In the lab, Al2SiO5 (Pnnm) shows a volume of 10.70 Å³/atom (298 K, diffraction). According to DFT-r2SCAN, Al2SiO5 in Pnnm, #58 has a volume of 10.7 Å³/atom.
At the DFT-PBEsol level, Hf2TaNbGe2 in Immm shows a volume of 17.9 Å³/atom.
At the PET-OMat-S+D3(BJ) (machine-learned potential) level, CdBe2S2Se in C222, #21 shows a volume of 16.6 Å³/atom.
At the MACE-MPA-0 (machine-learned potential) level, Sr2Ag2Al in Immm, #71 shows a volume of 27.8 Å³/atom.